HfIrSn (110) in F-43m, No. 216, film 6.7 angstroms in thickness
functional: HSE06
computed bandgap: 0.00 eV

LaIr2Ge2 (100) in P4/nmm, No. 129, film 6.4 angstroms in thickness
functional: HSE06
computed bandgap: 0.00 eV
experiment: bulk LaIr2Ge2 (P4/nmm): band gap 0 eV (a metal, no gap)

CsKSnF6 in C2, No. 5
functional: HSE06
computed bandgap: 7.78 eV

ZrTi4Co in P4/mmm, No. 123
functional: r2SCAN
computed bandgap: 0.00 eV

CaS2O6 in R3, No. 146, ultrathin sheet, 1 ML
functional: HSE06+D3
computed bandgap: 7.50 eV

In8GaSn6 (10-11) in R-3, No. 148, film 13.6 angstroms in thickness
functional: HISS
computed bandgap: 0.00 eV

Si2C (110) in I41/amd, No. 141, film 8.0 angstroms in thickness
functional: HSE06
computed bandgap: 0.00 eV

Zr2S3 in C2/m, (010) surface, 10.7 Å film
functional: HSE06
computed bandgap: 0.00 eV